Calculated properties

1. Hf2Ti2N3 (R3m): MACE-MPA-0 (machine-learned potential) shear modulus (VRH average) 104.6 GPa, polycrystalline Young's modulus (Hill) 271.8 GPa, elastic stiffness c11 421.2 GPa, elastic stiffness c12 133.7 GPa, elastic stiffness c13 130.0 GPa, elastic stiffness c33 401.2 GPa
2. nickel (Fm-3m): r²SCAN near-Fermi-level density of states (DOS, window half-width ≈ 0.2 eV) 1.213 states/eV per atom, mean Fermi velocity ⟨vF⟩ 3.599 10⁵ m/s, spin polarization P close to the Fermi level -76.83 %, largest single-site spin moment (m_max) 0.845 μB [experiment: ordered moment = 0.62 μB (for Ni, neutron scattering)]
3. 2H-tungsten diselenide, -0.75% biaxial strain in the (0001) plane: GFN1-xTB (tight binding) hole effective mass (harmonic mean over directions) 0.823 m₀, E_strain 1.343 meV atom⁻¹, avg. in-plane stress (+ = tension) -1.519 GPa [experiment: WSe2 (1H monolayer, P63/mmc): hole mass = 0.4 m_e (monolayer, doped, scanning SET compressibility)]
4. ordered In0.5Al0.5N (P3m1): PET-OMAD-S (machine-learned potential) ΔE relative to I-42d 86.05 meV atom⁻¹
5. eta-AuSn4 (Ccce): r²SCAN d_max from Sn to its first coordination shell 3.069 Å
6. MnCoSeTe (P3m1): AM05 near-Fermi-level density of states (DOS, window half-width ≈ 0.2 eV) 0.845 states/eV per atom, mean Fermi velocity ⟨vF⟩ 2.951 10⁵ m/s, spin polarization P close to the Fermi level -19.21 %, largest single-site spin moment (m_max) 3.312 μB
7. ordered Cd0.5Zn0.5Se (P3m1): PW91 volume per atom 27 Å³ per atom
8. tungsten disilicide (Fm-3m): WC (remark: doubtful: it includes the strain energy of another functional's geometry) energy relative to the MoSi2-type phase 898.2 meV atom⁻¹